DFT results

PBE gives Ho2Fe14Ga3C2 (space group C2/m) a formation energy per atom of -0.15 eV/atom.
PET-MAD-S 1.6+D3(BJ) (machine-learned potential) predicts that ZrPI (space group P3m1) has a formation energy per atom of -1.11 eV/atom.
MACE-MPA-0 (machine-learned potential) predicts that Cu2ZnSnO4 (space group P4mm, #99) (remark: doubtful: it includes the strain energy of another functional's geometry) has a formation energy per atom of -0.90 eV/atom.
LDA gives PtTa2P3F3 (space group Cm, #8) (remark: doubtful: it includes the strain energy of another functional's geometry) a formation energy per atom of -1.32 eV/atom.
r2SCAN gives HfSi2 (space group Immm, #71) a formation energy per atom of -0.29 eV/atom.
rSCAN predicts that CaF2-type PtAl2 (remark: doubtful: it includes the strain energy of another functional's geometry) has a formation energy per atom of -0.97 eV/atom. Measurements on it find a formation enthalpy of -252 kJ/mol, or -0.8706 eV/atom (quoted from the de Boer and Pretorius compilations).
PBEsol gives Sr2BiVO6 (space group P4/mmm, #123) (remark: not the ground state) a formation energy per atom of -2.24 eV/atom.
PET-OMat-S (machine-learned potential) gives Sn3C2Ge (space group Cm, #8) a formation energy per atom of 0.68 eV/atom.
r2SCAN gives KIn2Cl3 (space group Immm) a formation energy per atom of -1.35 eV/atom.
PET-OMat-S (machine-learned potential) predicts that TaSiC2 (space group P63mc, #186) has a formation energy per atom of 0.07 eV/atom.
MS2 predicts that zinc-blende GaP (space group F-43m, #216) has a formation energy per atom of -0.41 eV/atom. When GaP (F-43m) is measured, the formation enthalpy is -102.5 kJ/mol (zincblende, 300 K).
PBE+U gives 6H hexagonal perovskite Ba3Cr2MoO9 a formation energy per atom of -2.74 eV/atom.
revTPSS gives HfMoCSi (space group R3m, #160) a formation energy per atom of -0.48 eV/atom.
SevenNet-0 (machine-learned potential) predicts that Cs6OBr4 (space group R-3c, #167) has a formation energy per atom of -1.67 eV/atom.
PBE gives Ca5Fe2Cd (space group I4/mcm) a formation energy per atom of 0.10 eV/atom.
TPSS predicts that NaLiS2 (space group P-3m1) (remark: doubtful: it includes the strain energy of another functional's geometry) has a formation energy per atom of -0.91 eV/atom.